First-principles data

Task: estimate the r2SCAN+D3(BJ) result for ZnN6 (P2_1/c, No. 14) (+2% biaxial strain in the (001) plane).
Answer: cell parameter a 3.509 Å, lattice parameter b 16.42 Å, lattice constant c 7.193 Å, ρ 2.584 g/cm³, average nearest-neighbor distance ⟨dNN⟩ 1.280 Å and minimum first-shell coordination distance d_min of Zn 1.989 Å
Experiment gives ZnN6 (P21/c) a = 3.459, b = 16.261 Å (experimental cell quoted from ICSD 430428, on the paper's own axes).

Task: estimate the GGA-PBEsol result for Ga3BN2As2 (Cm, No. 8).
Answer: bulk modulus B0 118 GPa

Task: estimate the r2SCAN meta-GGA result for AlIn4Sb3As2 (Imm2, No. 44).
Answer: lowest Γ-point phonon frequency excluding acoustic modes (imaginary reported as negative) 39.97 cm⁻¹

Task: estimate the SevenNet-0 (machine-learned potential) result for Pd3Ca2Si (R-3m, No. 166).
Answer: bulk modulus B0 94 GPa

Q: What does r2SCAN-L give for Zr2O (P-31m, No. 162)?
A: The density of electronic states g(E) within roughly 0.2 eV on either side of the Fermi level is 0.422 states/eV per atom.

Task: estimate the GGA-PBEsol result for Ir2VW (P4/mmm, No. 123).
Answer: bulk modulus B0 327 GPa

Task: estimate the PET-OMAD-S (machine-learned potential) result for SnHfGe2O8 (Cmmm, No. 65).
Answer: bulk modulus B0 214 GPa

Q: What does revTPSS give for Pd3Ge (Pm-3m, No. 221)?
A: The mean atomic volume is 14.5 A^3/atom.

Q: What does HSE06 hybrid DFT give for MoAl (Fd-3m) (remark: without LO-TO splitting)?
A: The highest Γ-point phonon frequency is 365 cm⁻¹.

Q: What does HSE06 hybrid DFT give for ScNbRh4 (F-43m)?
A: The bulk modulus B0 is 226 GPa.

Q: What does HSE06 hybrid DFT give for Pb2CaBrCl5 (Cm, No. 8) (remark: doubtful: it includes the strain energy of another functional's geometry)?
A: The energy relative to the composition-weighted average of CaPb2Br6 and CaPb2Cl6 in their C2/m forms is 3.523 meV atom⁻¹.

Task: estimate the HSE06 hybrid DFT result for Cd2Sn2AsP2Sb (C2).
Answer: conduction-band effective mass 0.04 m_e

Task: estimate the PET-MAD-S 1.6 (machine-learned potential) result for AlRhCuNb (P4mm, No. 99).
Answer: lowest Γ-point phonon frequency excluding acoustic modes (imaginary reported as negative) 124.8 cm⁻¹

Q: What does GGA-PBEsol give for CaSF6 (C2, No. 5) (remark: doubtful)?
A: The mean atomic volume is 14.2 A^3/atom.

Task: estimate the DFT-LDA result for PoSe2 (C2/m).
Answer: mean atomic volume 27.8 A^3/atom

Q: What does r2SCAN+D3(BJ) give for LuAt3 (Cmcm, No. 63) (remark: doubtful)?
A: The harmonic mean of the directional hole effective masses is 0.343 m_e.